Simulation summary

formula	space group	case	functional	remark	result	observed
Pd2Te2SeS	P21	(100) surface, 12.2 Å film	GGA-PBEsol	-	surface energy 0.43 J m⁻²	-
Bi$_{2}$IO$_{4}$Pr	No. 123	-	GGA-PBEsol	-	unit-cell edge length a 3.960 Å; cell length c 9.444 Å	a = 3.969, c = 9.619 Å (diffraction)
BaH$_{6}$IrNa	No. 216	-	MS0	-	calculated width of the largest electronic gap close to E$_{F}$ 3.521 eV; calculated occupied-unoccupied gap 3.521 eV	-
Zr3NbCo8	Cm	-	GGA-PBEsol	doubtful: the average over energy may be far from the value at the Fermi level itself, and can even change the other way	DOS within ~0.4 eV of E$_{F}$ 1.297 states/eV per atom	-
NiCu2Al3	P4/mmm	(110) surface, 10.4 Å film	vdW-DF3-opt1	doubtful: it includes the strain energy of another functional's geometry	surface energy 1.30 J m⁻²	-
SSeSnZn	No. 160	two-dimensional crystal, 3 layers	HSE06@PBE	doubtful	E$_{vac}$ − E$_{VBM}$ 5.41 eV	-
Ti3Nb2Al2C3	R-3m	neutral N interstitial, 40-atom cell	HSE	-	DOS within ~0.4 eV of E$_{F}$ 0.289 states/eV per atom	-
Fr$_{2}$H$_{2}$Pt	No. 139	(100)-oriented surface, 6.6 Å film	HSE	doubtful: it includes the strain energy of another functional's geometry	surface energy 0.51 J m⁻²	-
La2ScPt3Si4	P-4m2	neutral Pt-on-Si antisite (site 2 of 3), 30-atom cell	r²SCAN	-	DOS within ~0.4 eV of E$_{F}$ 0.466 states/eV per atom	-
double perovskite strontium aluminum tantalate	No. 225	Re at the Ta position (Re$_\text{Ta}$), 1 in 4	r²SCAN	-	unit-cell edge length a 7.783 Å; doped-site bond distance d$_{avg}$, averaged over the 6 nearest neighbours 1.974 Å; change in average atomic volume -0.412 %	-
H$_{6}$IrK$_{2}$Rb	No. 225	-	TM	-	calculated width of the largest electronic gap close to E$_{F}$ 3.456 eV; calculated occupied-unoccupied gap 3.456 eV	-
Co$_{3}$In$_{2}$O$_{8}$	No. 12	neutral vacant Co site (Va$_\text{Co}$) (site 2 of 2), 26-atom cell, from the pure elements	LDA	doubtful: it includes the strain energy of another functional's geometry	formation enthalpy 5.09 eV	-